Simulation summary

At the Tersoff (force field) level, GeSi5 (No. 156) (1 GPa) shows an atomic volume of 20 Å3/atom.
At the DFT (LDA) level, Mg2ScNi3 (No. 123) (remark: doubtful: it includes the strain energy of another functional's geometry) shows an E_form of -0.3 eV atom⁻¹.
At the DFT (r2SCAN) level, CuAu-I ordered InGaAs2 (+3% uniaxial strain parallel to [001]) shows a mean lateral strain ε_lat of -0.950 %.
At the rSCAN level, HfGeO4 (Cmmm) shows an atomic volume of 11 Å3/atom. In the lab, HfGeO4 (I41/a) shows a volume of 10.34 Å³/atom (diffraction).